DFT results

Al2CuInO4 in P-6m2, -1.5% uniaxial strain parallel to [11-20] by PBEsol -> strain energy 2.310 meV atom⁻¹, uniaxial stress σ (positive in tension) -4.378 GPa
SrSiO3 in Pm-3m, -0.5% biaxial strain in the (001) plane by LDA -> strain energy 0.613 meV atom⁻¹, mean biaxial stress (tension positive) -2.035 GPa
AgF6S16Sb in C2/c, under an applied pressure of 1 GPa by DD-r²SCANH -> calculated E_gap 4.29 eV
Ag2S2Sr in I4/mmm by r2SCAN -> calculated direct band gap 1.339 eV
CdMg3NaP3 in Pmm2 by mBEEF -> calculated direct band gap 1.763 eV
Fe4MnV5 in P4/mmm by rVV10 -> net magnetization 0.31 μB/atom
Bi2O2S in Pnnm by PBEsol -> calculated E_gap 0.77 eV
CsRbSnF6 in P312 by SevenNet-l3i5 (machine-learned potential) -> G_VRH 6.49 GPa, E_VRH 17.06 GPa, stiffness matrix element C11 32.58 GPa, stiffness matrix element C12 20.76 GPa, stiffness matrix element C13 8.90 GPa, stiffness matrix element C33 14.58 GPa
C3Hf2V2 in R3m by r2SCAN -> formation energy per atom -0.73 eV/atom
CaO6SeSi in P312 by SevenNet-l3i5 (machine-learned potential) -> average volume per atom 11.4 Å³ per atom
Pt3Se8Ta in C2/m, -0.8% uniaxial strain parallel to [001] by HSE06+D3(BJ) -> average volume per atom 20.3 Å³ per atom
AsAuCs2 in Cmcm, constrained to the Cs2AuSb lattice by HSE06 -> calculated direct band gap 1.169 eV, harmonic mean of the directional hole effective masses 1.164 m_e
AgCo4 in R-3m, constrained to the Co4Cu lattice by r2SCAN -> net magnetization 1.42 μB/atom
In3Al2P5 in R3m, -3% biaxial strain in the (11-20) plane, other dimensions held by PBEsol -> calculated E_gap 0.71 eV; vs measured: In3Al2P5 (alloy, P63mc): band gap = 2.23 eV (nanostructure, 300 K, photoluminescence)
C4Ge2Hf3Sn3 in Pmm2 by SevenNet-0 (machine-learned potential) (remark: doubtful: it relaxed to a cell whose proportions differ from the given one's by over 8%) -> softest optical mode frequency at q = 0 (negative if unstable) 17.70 1/cm
Ni3AgCu4 in P2/m by r2SCAN -> near-Fermi-level density of states (DOS, window half-width ≈ 0.2 eV) 0.623 states/eV per atom, spin polarization P close to the Fermi level -35.42 %, largest atomic spin magnetic moment 0.354 Bohr magnetons
IrRbS2 in P63/mmc by RPA@r²SCAN -> formation energy per atom -0.89 eV/atom
selenium monosulfide in P1 by HSEsol -> calculated direct band gap 2.975 eV
LaAsO3 in R3m by HSE06 (remark: doubtful: two programs disagree under PBEsol) -> calculated E_gap 5.27 eV
MgO3Zn2 in P-3m1, (0001) biaxial strain, ε = +0.8% by r2SCAN -> strain energy 1.317 meV atom⁻¹, mean biaxial stress (tension positive) 2.804 GPa
rhombohedral perovskite CuLaO3, (0001) biaxial strain, ε = +1% by r2SCAN -> near-Fermi-level density of states (DOS, window half-width ≈ 0.2 eV) 0.259 states/eV per atom, strain energy 1.848 meV atom⁻¹, mean biaxial stress (tension positive) 2.774 GPa
Fe2NiPtSn4V4 in I-4, constrained to the Nb4Fe2NiPtSn4 lattice by PBEsol -> G_VRH 30.68 GPa, E_VRH 84.20 GPa, stiffness matrix element C11 185.2 GPa, stiffness matrix element C12 73.37 GPa, stiffness matrix element C13 71.22 GPa
Zr2Sn in P4/nmm by r2SCAN -> average volume per atom 23.0 Å³ per atom
CuAgCdSnSe2Te2 in P1 by HSE06 -> calculated direct band gap 0.599 eV
Hg2MgSe5Zn2 in R3m, constrained to the CdHg2Zn2Se5 lattice by HSE06 -> calculated E_gap 0.82 eV
Fe2MoPt in I-4m2 by SevenNet-l3i5 (machine-learned potential) -> formation energy per atom -0.13 eV/atom
ZrGe2SiO8 in Cmmm by r2SCAN -> average volume per atom 9.8 Å³ per atom
Al3Hf3NiPt2 in P-62m by HSEsol -> near-Fermi-level density of states (DOS, window half-width ≈ 0.2 eV) 0.190 states/eV per atom
C4HfPZr7 in R3m by HSE06 -> average volume per atom 17.0 Å³ per atom
CuIn3Sb2Se2 in P-4m2, constrained to the CuIn3Sb2Te2 lattice by HSE06 -> calculated E_gap 0.00 eV
cadmium(II) bromide, 2D sheet, in-plane uniaxial ε = +1%, ⊥ shortest lattice translation by BLYP -> electron affinity (EA) 4.29 eV
CFeGaSc2 in P4/mmm by HISS -> near-Fermi-level density of states (DOS, window half-width ≈ 0.2 eV) 0.407 states/eV per atom